First-principles data

Compound, Symmetry, System, Functional, Remark, Result, measured
TiS2, P63/mmc, "sheet, 2 layers", hybrid DFT (HSE06), -, computed min. direct gap 1.944 eV, -
Al3As2Sb, "P3m1, trigonal", "(11-20) face, 6.2 Å film", DFT (PBEsol), -, specific surface energy 0.73 J m-2, -
K2RbCl3, "I4/mmm, tetragonal", -, DFT (PBEsol), -, length of lattice vector a 4.486 Å; lattice parameter c 18.98 Å, -
ordered W0.5Mo0.5N, "P3m1, trigonal", -, DFT (PBE), -, incompressibility 279 GPa, -
Nb2C, P-3m1, "B substituting for C, 1 in 9", DFT (PBE), -, energy of substitution 0.69 eV, -
ordered Ta0.5Nb1.5VC3, "C2/m, monoclinic", "neutral native C interstitial (C_i), 36-atom cell", DFT (r2SCAN), -, N(E) within ~0.4 eV of EF 0.393 states/eV per atom, -
ordered Hf0.2Ti0.8N, "R-3m, rhombohedral", -, GFN1-xTB (tight binding), -, isotropic shear modulus μ (Hill approximation) 109.0 GPa; modulus of elasticity (Hill average) 281.5 GPa; second-order elastic constant C11 375.5 GPa; second-order elastic constant C12 159.2 GPa; second-order elastic constant C13 146.4 GPa; second-order elastic constant C33 362.4 GPa, "Hf0.2Ti0.8N (alloy, Fm-3m): Young's modulus 447 GPa (film, Berkovich nanoindentation)"
HfZrTiN3, "P3m1, trigonal", "W replacing Ti (W_Ti), 1 in 4", DFT (PBEsol), -, N(E) within ~0.4 eV of EF 0.338 states/eV per atom, -
WGeSi, "I4mm, tetragonal", "Ta replacing W (Ta_W), 20% Ta", DFT (PBEsol), -, N(E) within ~0.4 eV of EF 0.249 states/eV per atom, -
RuNiSi4, P4/mmm, "(101) surface, 9.5 Å film", DFT (PBE), -, workfunction 5.11 eV, -
rock-salt KCl, -, "(001) face, 12.5 Å film", DFT (PBE), -, EA 1.20 eV, KCl (Fm-3m): electron affinity 0.4 eV
ordered Cd0.25Mg0.25Zn0.5O, "Amm2, orthorhombic", -, GW (G0W0 from PBE), -, computed bandgap energy 1.74 eV, -
1T-PtSe2, "P-3m1, trigonal", "freestanding sheet, 1 layer", r2SCAN+rVV10, doubtful: it includes the strain energy of another functional's geometry, formation enthalpy -0.36 eV atom⁻¹, -
Au, Fm-3m, "(111) surface, 16.5 Å film", DFT (PBEsol), -, average nearest-neighbor distance ⟨dNN⟩ 2.880 Å; slab thickness between the outermost nuclei 14.17 Å; shortest nearest-neighbor distance 2.879 Å, -
NaLaTi2O6, Amm2, -, DFT (PBE), -, volume 12.0 A^3/atom, -
YSc2N3, "C2/m, monoclinic", -, DFT (PBE), -, length of lattice vector a 5.709 Å; unit-cell edge length b 9.867 Å; lattice parameter c 3.279 Å, -